Simulation summary

Formula  Symmetry  System  experimental value  Theory  Remark  Result
Tl4Ga4SeSTe6  Amm2  -  -  DFT-PBE  -  electron effective mass m* 0.54 m_0
MgCd4ZnS6  P3m1  Cu_i^0 center, 36-atom cell, from the pure elements  -  DFT-r2SCAN  -  ΔE_f 2.38 eV
Ga2Al2Sb3P  P3m1  -  -  LAK  -  computed band gap 0.53 eV
C  Fd-3m  (111) surface, 6.2 Å film, hydrogen-capped  -  optB88-vdW  doubtful: it includes the strain energy of another functional's geometry  surface energy referenced to the bulk and molecular H2 -0.647 J/m^2
Ga2AlN3  P3m1  (11-20) facet, 6.4 Å film  -  RPBE  -  IP 5.59 eV
ordered Cd0.6Hg0.4Se  I-4m2  (100) facet, 8.7 Å film  -  DFT (LDA)  doubtful: it includes the strain energy of another functional's geometry  specific surface energy 0.40 J/m^2
GeSi2N4  P21/m  Si_i^0 center, 28-atom cell  -  HSE06@PBE  doubtful  computed widest band gap in the vicinity of the Fermi level 1.984 eV
K2AgBi  Cmcm  -  -  DFT-r2SCAN  -  electron effective mass m* 0.19 m_0
MoReS4  Pmma  sheet, 2 layers  -  optB88-vdW  -  computed band gap 0.00 eV
ZrSiC2  P3m1  -  -  GLLB-SC  -  computed smallest valence-to-conduction band gap at the same k-point 2.215 eV
Au  Fm-3m  -  plasma energy = 8.89 eV (Drude fit to optical data)  DFT-r2SCAN  -  density of electronic states g(E) within roughly 0.4 eV on either side of the Fermi level 0.309 states/eV per atom; unscreened plasma energy averaged over polarisation directions 8.976 eV; direction-averaged ρλ 8.699 10⁻¹⁶ Ω m²
Cd2Zn4S3Te2Se  Cm  -  -  PBEsol0  doubtful: it includes the strain energy of another functional's geometry  mixing energy relative to Cd2Zn4S3Te3 and Cd2Zn4S3Se3 in the Cm structure 23.67 meV per atom
ordered Cd0.75Hg0.25Te  R3m  Sb_Te center (site 4 of 4), 1 in 16  -  AM05  doubtful  total spin moment m_s of the cell 0.449 μB; max. atomic spin moment m_s 0.121 μB
TaNbCo6  Fm-3m  neutral Ta-on-Co antisite, 32-atom cell  -  DFT-PBEsol  -  density of electronic states g(E) within roughly 0.4 eV on either side of the Fermi level 0.997 states/eV per atom
NbVO4  Cmmm  -  -  DFT-r2SCAN  -  atomic volume 11.0 Å³ per atom
BaSnO3  Cmmm  V_O^0 center (site 1 of 2), under -1.2% of biaxial strain in the (110) plane, 30-atom cell, from the pure elements  -  DFT-PBEsol  doubtful: it includes the strain energy of another functional's geometry  ΔE_f 3.93 eV
Hf3Nb2Ga3  P63/mcm  -  a = 7.879, c = 5.447 Å (diffraction)  DFT (LDA)  -  lattice parameter a 7.777 Å; lattice constant c 5.342 Å
Al6P2As3Sb  Cm  (010) facet, 18.2 Å film  -  DFT-PBEsol  -  IP 5.12 eV
rock-salt ZnO  Fm-3m  (110) surface, 10.7 Å film  -  DFT (LDA)  doubtful: it includes the strain energy of another functional's geometry  specific surface energy 1.84 J/m^2
HfSn2GeO8  Immm  Al_Sn center, 1 in 4  -  PET-OMat-S (machine-learned potential)  -  substitution energy E_sub -1.29 eV
orthorhombic Ag3Sn  -  (100) facet, 7.3 Å film  -  MACE-MPA-0 (machine-learned potential)  -  specific surface energy 0.57 J/m^2
Mg2Si  Fm-3m  (110) surface, 11.2 Å film  -  DFT-r2SCAN  -  average nearest-neighbour interatomic distance 2.703 Å; geometric slab thickness excluding atomic radii 9.025 Å; shortest interatomic contact 2.665 Å
SnPtS4  C2/m  sheet, 1 layer  -  DFT (LDA)  -  hole conductivity effective mass (directional harmonic mean) 0.452 m_0
Ge4H  -  ultrathin sheet  -  BLYP  -  electron affinity (EA) 3.73 eV
TaNb2VO8  C222  -  -  DFT-PBEsol  -  magnetization M 0.18 Bohr magnetons per atom
B1 AlAs  -  (001) facet, 13.1 Å film  -  MS2  doubtful: it includes the strain energy of another functional's geometry  specific surface energy 0.52 J/m^2
ordered Cd0.2Zn0.8Se  I-4m2  (100) facet, 6.2 Å film  -  DFT (LDA)  doubtful: it includes the strain energy of another functional's geometry  specific surface energy 0.60 J/m^2
α-PbO2-type TiO2  -  (010) facet, 8.2 Å film  -  DFT-PBEsol  -  average nearest-neighbour interatomic distance 1.835 Å; geometric slab thickness excluding atomic radii 7.044 Å; shortest interatomic contact 1.797 Å
Si  -  (111) facet, 12.6 Å film, hydrogen-capped  -  DFT (LDA)  -  IP 4.87 eV
ordered TiS1.5Se0.5  Cm  ultrathin sheet, 1 layer  -  PBE+rVV10L  -  IP 6.26 eV
GeSb2Se2Te2  R3m  -  -  rev-vdW-DF2  -  atomic volume 28.5 Å³ per atom
Cd2SnS2Se  I4mm  Ga_Sn center, 1 in 5  -  DFT-r2SCAN  doubtful: this method may have relaxed the cell to another structure than the given one  density of electronic states g(E) within roughly 0.4 eV on either side of the Fermi level 0.085 states/eV per atom